Calculated properties

Within DFT-PBEsol, L12 LaTl3 is found to have a ΔHf of -0.40 eV atom⁻¹. When LaTl3 (Pm-3m) is measured, the formation enthalpy is -43.27 kcal/mol (AuCu3 type, 298 K, DTA). rhombohedral ordered In0.5Al0.5GaO3 (#146) was studied in PBE+D3(BJ) (remark: doubtful), where its mh* (harmonic average over directions) equals 1.619 mₑ. Within HSEsol, monoclinic ordered Ga0.5Al0.5As0.5P0.5 (#6) is found to have a calculated electronic band gap of 1.81 eV. S substituting for N (next to 1 Ge and 2 Si) in GeSi5N8 (I-4) (1 in 16) was studied in DFT (LDA) (remark: doubtful: it includes the strain energy of another functional's geometry), where its ΔE_sub equals 4.86 eV. rhombohedral ordered In0.5Al0.5N (#160) was studied in HSE06+D3(BJ), where its calculated widest DOS gap near the Fermi level EF equals 1.946 eV and its calculated highest occupied to lowest unoccupied eigenvalue gap equals 1.946 eV. In the lab, In0.5Al0.5N (alloy, wurtzite, P63mc) shows an optical gap of 2.56 eV (film, sputtered on sapphire, degenerate n-type 10^20-10^21 cm-3, Burstein-Moss shifted). The neutral Ge vacancy in hexagonal GeC (#187) (36-atom cell) was studied in DFT-PBEsol, where its average outward displacement of the defect's nearest neighbors equals 0.226 angstrom and its max. displacement of host atoms equals 0.226 angstrom. The (110) face of cubic MgLuLi2 (#225) (5.0 Å film) was studied in MACE-MPA-0 (machine-learned potential), where its specific surface energy equals 0.70 J/m^2. Within DFT-PBEsol, triclinic ordered K0.5Na0.5Li3PbO4 (#1) is found to have a bulk modulus B of 63 GPa. Within PBE+D3(BJ), orthorhombic ordered RuBr1.5I1.5 (#38) is found to have a density of electronic states g(E) within roughly 0.4 eV on either side of the Fermi level of 0.648 states/eV per atom. Within MACE-MPA-0 (machine-learned potential), the (010) face of monoclinic ZrO2 (5.2 Å film) is found to have a specific surface energy of 2.11 J/m^2. As measured, ZrO2 (monoclinic, P21/c) has a mean surface energy of 2.9 J/m² (surface enthalpy, hydrated surface, averaged over facets, calorimetry on nanoparticles). cubic Zr3Ag (#221) was studied in PW91, where its density of electronic states g(E) within roughly 0.4 eV on either side of the Fermi level equals 1.267 states/eV per atom. Within DFT (LDA), the (11-20) surface of GaAlAsSb (P3m1) (8.3 Å film) is found to have a specific surface energy of 0.64 J/m^2. The (110) face of cubic PtInAl (#216) (11.0 Å film) was studied in DFT-PBE, where its E_vac − EF equals 4.32 eV. Within DFT-PBEsol, the (11-20) face of δ-WN (8.5 Å film) is found to have a specific surface energy of 2.02 J/m^2. The (110) face of tetragonal Ti2CrN3 (#139) (6.3 Å film) was studied in DFT-PBE, where its E_vac − EF equals 3.15 eV. tetragonal Ag2LiZn (#123) was studied in PBE+D3(BJ), where its calculated electronic band gap equals 0.00 eV. A sheet of GeBi2Te4 (R3m) (1 layer) was studied in rev-vdW-DF2, where its mean distance to the closest neighbouring atom equals 3.030 angstrom, its z_max − z_min of the atomic positions equals 11.33 angstrom and its cell parameter a equals 4.308 angstrom. The (100) face of tetragonal TaMoN (#129) (4.6 Å film) was studied in DFT-r2SCAN, where its E_vac − EF equals 4.12 eV. Within DFT (LDA), the neutral Be vacancy (6-fold site) in hexagonal Be5Sc (#191) (36-atom cell, Sc-rich) is found to have an energy of formation of 1.36 eV. Within DFT-PBEsol, the (0001) face of trigonal FeCo2 (#164) (12.3 Å film) (remark: doubtful: it includes the strain energy of another functional's geometry) is found to have a specific surface energy of 2.57 J/m^2. The (110) face of cubic Au (#229) (11.5 Å film) was studied in PBE+D3(BJ), where its E_vac − EF equals 5.05 eV. When Au (fcc, (110) 1x2 reconstructed, Fm-3m) is measured, the work function is 5.28 eV ((110) face, UPS secondary electron cut-off). Within EAM (force field), WMo6 (R-3) is found to have a single-crystal elastic constant C44 of 136.8 GPa, a Poisson's ratio (Voigt–Reuss–Hill average) of 0.298, a longitudinal acoustic velocity (polycrystalline average) of 6.258 km s⁻¹, a vt (polycrystal) of 3.358 km s⁻¹ and a θD from elastic constants of 445.9 K. Within DFT-r2SCAN, the neutral O vacancy (next to 2 Ga and 1 In) in triclinic ordered In0.5Ga0.5AlO3 (#1) (30-atom cell) is found to have an average outward displacement of the defect's nearest neighbors of -0.125 angstrom and a max. displacement of host atoms of 0.533 angstrom. Within DFT-PBEsol, tetragonal Ta3Al5 (#123) is found to have a density of electronic states g(E) within roughly 0.4 eV on either side of the Fermi level of 0.436 states/eV per atom. Within SCAN, CaCu5-type LaNi5 is found to have a density of electronic states g(E) within roughly 0.4 eV on either side of the Fermi level of 0.799 states/eV per atom, a spin polarization P close to the Fermi level of -49.54 % and a maximum spin magnetic moment on a single atom of 0.444 μ_B. Within PBE+D3(BJ), SnSSe (C2/m) is found to have a mean atomic volume of 24.1 Å³/atom. Within DFT (LDA), a sheet of CrSBr is found to have a total magnetic moment per atom of 1.00 μB/atom. A film with its surfaces parallel to the (10-10) planes of SiO2 (about 7 Å thick, with S for the outermost O) was studied in r²SCAN+D3(BJ), where its E_vac − E_CBM equals 5.09 eV. The neutral P vacancy in cubic ZrP (#225) (32-atom cell) was studied in BLYP, where its density of electronic states g(E) within roughly 0.4 eV on either side of the Fermi level equals 0.505 states/eV per atom. Within DFT-PBEsol, the (110) face of orthorhombic FeNi3B2 (#42) (3.6 Å film) (remark: not the ground state) is found to have a density of electronic states g(E) within roughly 0.2 eV on either side of the Fermi level of 0.858 states/eV per atom, a spin polarization P close to the Fermi level of -46.77 % and a maximum spin magnetic moment on a single atom of 2.457 μ_B. Within DFT-PBE, the (110) face of tetragonal ordered Ba0.5Sr0.5O (#123) (13.6 Å film) is found to have a VBM depth below vacuum of 3.07 eV. NiAs-type PtBi (P63/mmc) was studied in DFT-r2SCAN (remark: doubtful), where its density of electronic states g(E) within roughly 0.4 eV on either side of the Fermi level equals 0.544 states/eV per atom.